First-principles data

tetragonal zirconia, +3% biaxial strain in the (001) plane; PBEsol (remark: without LO-TO splitting); highest Γ-point phonon frequency 622 cm-1 [expt.: unstrained ZrO2 (tetragonal, P42/nmc): highest zone-centre phonon 648 cm⁻¹ (powder, Raman spectroscopy)]
rock-salt yttrium monoselenide; r2SCAN; average DOS within approximately ±0.2 eV of the Fermi level 0.495 states/eV per atom; average Fermi velocity 8.569 10⁵ m/s; free-carrier plasma energy averaged over all directions 6.448 eV; product of resistivity and electron mean free path, averaged over directions 10.76 10⁻¹⁶ Ω m²
NiAs-type PtSn [#194]; r2SCAN; basal-plane ρλ 8.575 10⁻¹⁶ Ω m²; out-of-plane (c-axis) ρλ product 16.09 10⁻¹⁶ Ω m²
Ca₂ZnN₂ [#139]; HSEsol; calculated bandgap 1.56 eV [expt.: band gap 1.6 eV (crystalline Ca2ZnN2, powder)]
ordered CsI₀.₇₅Cl₀.₂₅ [#229]; PBE; ΔHf -2.01 eV/atom
wurtzite gallium nitride [#186], -3% biaxial strain in the (0001) plane; Tersoff (force field); volume per atom 10.9 Å3/atom [expt.: unstrained GaN (P63mc): volume 11.52 Å³/atom (diffraction)]
TiAgGa₂ [#156]; optB88-vdW; calculated bandgap 0.00 eV
α-Ti [P63/mmc]; r2SCAN; volume per atom 17.3 Å3/atom [expt.: volume 17.66 Å³/atom (diffraction)]